Q: What does r2SCAN+rVV10 give for CdP2H6I2 [P21/c]?
A: The average volume per atom is 19.6 Å3/atom.

Q: What does r2SCAN+rVV10 give for monoclinic TlBiO₂ [C2/c]?
A: The average volume per atom is 20.4 Å3/atom.

Task: estimate the DFT-r2SCAN result for fluorite ThO₂.
Answer: average volume per atom 14.7 Å3/atom
Experiment gives it a volume of 14.57 Å³/atom (diffraction).

Q: What does DFT-r2SCAN give for trigonal Na₂TiTeO₆ [P3̄1c]?
A: The average volume per atom is 12.5 Å3/atom.

Task: estimate the r2SCAN+rVV10 result for 12R-PbI₂.
Answer: average volume per atom 42.4 Å3/atom
Experiment gives it a volume of 41.84 Å³/atom (diffraction).

Task: estimate the DFT-r2SCAN result for cubic CaIn₂O₄ [Fd3̄m].
Answer: average volume per atom 14.3 Å3/atom

Q: What does r2SCAN+rVV10 give for cubic Li₂PdGa [F4̄3m]?
A: The average volume per atom is 13.7 Å3/atom.

Q: What does DFT-r2SCAN give for rhombohedral Ca₃Ni₈Rh [R3̄m]?
A: The average volume per atom is 14.5 Å3/atom.

Q: What does DFT-r2SCAN give for trigonal PdPtCu [P3m1]?
A: The average volume per atom is 14.0 Å3/atom.

Task: estimate the r2SCAN+rVV10 result for tetragonal BaAl₂Te₄ [P4/nbm].
Answer: average volume per atom 35.0 Å3/atom
In the lab, it shows a volume of 34.77 Å³/atom (diffraction).

Q: What does DFT-r2SCAN give for hexagonal GdCl₃?
A: The average volume per atom is 24.6 Å3/atom.
Experimentally, it has a volume of 24.09 Å³/atom (diffraction).

Q: What does DFT-r2SCAN give for CdZnP2O7 [C2]?
A: The average volume per atom is 11.4 Å3/atom.